Calculated properties

| crystal | space group | system | lab value | functional | remark | result |
|---|---|---|---|---|---|---|
| ZnGeN₂ (zinc germanium nitride) | #166 | - | - | PBEsol | - | bulk modulus 215 GPa |
| purple plague (AuAl₂) | - | at 8 GPa | - | rev-vdW-DF2 | - | density of states within about 0.2 eV of the Fermi level 0.296 states/eV per atom; mean Fermi velocity 10.90 10⁵ m/s |
| fluorite-type cobalt disilicide | - | -3% biaxial strain in the (001) plane, other dimensions held | - | vdW-DF | without LO-TO splitting | top optical phonon 362 cm⁻¹ |
| PtS₂ (platinum(IV) sulfide) | - | freestanding sheet | - | PBE | - | lowest optical phonon at the zone centre (negative if imaginary) 287.6 cm⁻¹ |
| SnTiPb₂O₆ | #123 | on the lattice of Ca2TiSnO6 | - | PBE | - | calculated band gap 1.8 eV |
| ordered Al₀.₅In₀.₅GaO₃ | #146 | - | - | MACE-MPA-0 (machine-learned potential) | - | lowest optical phonon at the zone centre (negative if imaginary) 140.4 cm⁻¹ |
| CsH2PO3Te | Cm | - | - | r2SCAN | - | calculated smallest direct gap 3.150 eV |
| AlLuBi₂O₆ | #123 | - | - | PBEsol | - | volume 13 Å³ per atom |
| HgCuLiI₄ | #16 | - | - | PBE | without LO-TO splitting | top optical phonon 280 cm⁻¹ |
| Hf₂NP | #166 | on the lattice of Ti2NP | - | PBE | - | density of states within about 0.2 eV of the Fermi level 0.233 states/eV per atom; mean Fermi velocity 4.978 10⁵ m/s |
| Sn3C2Ge | P3m1 | - | - | PET-OMat-S (machine-learned potential) | - | lowest optical phonon at the zone centre (negative if imaginary) 50.74 cm⁻¹ |
| beta-GaInO₃ | - | at 2.5 GPa | GaInO3 (β-Ga2O3 type, C2/m) at ambient pressure: band gap 3.3 eV (approximate) | GLLB-SC | - | calculated band gap 3.7 eV |
| AlPt₂Co | #156 | at 10 GPa | - | r2SCAN | - | net moment 0.4 μB per atom |
| CsCl-type CsBr | Pm-3m | +1.2% biaxial strain in the (110) plane | unstrained CsBr (Pm-3m): band gap 7.3 eV | HSE06@PBE | - | calculated smallest direct gap 5.658 eV |
| CaReSbBi | #139 | - | - | PBE | - | volume 25 Å³ per atom |
| Ba2TiSnO6 | Fm-3m | +1.2% biaxial strain in the (001) plane | - | PBEsol | - | energy relative to the unstrained cell 3.475 meV/atom; mean in-plane stress, positive in tension 3.700 GPa |
| CdNaHBr₂ | #47 | at 5 GPa | - | PBE | - | calculated band gap 1.5 eV |
| zinc-blende tin carbide | - | - | - | PET-MAD-S 1.6 (machine-learned potential) | - | shear modulus (Hill average) 85.02 GPa; Young's modulus (Hill average) 210.5 GPa; elastic constant C11 202.8 GPa; elastic constant C12 99.52 GPa; elastic constant C44 118.8 GPa |
| ordered CdSe₀.₂₅Te₀.₇₅ | #8 | +2.4% biaxial strain in the (100) plane, other dimensions held | - | mBJ | - | hole mass (harmonic mean over directions) 0.356 m_e |
| Al₂In₄P₃Sb₃ | #8 | - | - | r2SCAN | - | lattice constant a 15.85 Å; lattice constant b 4.277 Å; lattice constant c 10.34 Å; density 4.787 g/cm³; mean distance to the nearest neighbour 2.570 Å; β of the conventional cell 106.0 ° |
| AlTi₃N₄ | #166 | - | - | r2SCAN | - | energy of formation -1.8 eV per atom |
| 4H-silicon carbide | #186 | - | - | GFN1-xTB (tight binding) | - | energy relative to the R3m structure 10.57 meV/atom |
| GaSb (gallium antimonide) | #63 | at 2 GPa | - | PET-OMAD-S (machine-learned potential) | - | enthalpy relative to the R-3m structure -121.8 meV/atom |
| ordered In₀.₅Ga₀.₅Sb₀.₅As₀.₅ | #160 | - | - | PBE | - | density 5.258 g/cm³; mean distance to the nearest neighbour 2.655 Å; lattice constant a 4.386 Å; lattice constant c 21.68 Å; mean distance from the Sb site to its 4 nearest neighbours 2.760 Å |
| ordered Sn₀.₅Si₀.₅O₂ | #3 | - | - | PBEsol | - | hole mass (harmonic mean over directions) 5.334 m_e |
| Al₂Ga₂La₃Cl | #8 | -0.8% uniaxial strain along [010] | - | MACE-MPA-0 (machine-learned potential) | - | volume 25 Å³ per atom |
| ZrO2 | Pca21 | - | ZrO2 (monoclinic, P21/c): smallest direct gap 5.3 eV (electron energy loss spectroscopy) | PBE | - | calculated smallest direct gap 3.964 eV |
| WMo3Te8 | P-6m2 | - | - | HSE06@PBE | - | calculated smallest direct gap 1.320 eV |
| Ni₆HfGe₃Si₃ | #187 | -2.25% biaxial strain in the (0001) plane | - | PBE | - | density of states within about 0.4 eV of the Fermi level 0.578 states/eV per atom |
| ordered Sn₁.₅Si₀.₅C | #156 | - | - | LDA | - | energy of formation 0.5 eV per atom |
| Mo₂WNbTa₂ | #35 | +0.5% biaxial strain in the (100) plane | - | r2SCAN | - | longest distance from Nb to its first shell of neighbours 2.822 Å; strain normal to the (100) plane -0.426 % |
| Fe₂CoSr₃O₆ | #123 | - | - | PET-OMat-S (machine-learned potential) | without LO-TO splitting | top optical phonon 491 cm⁻¹ |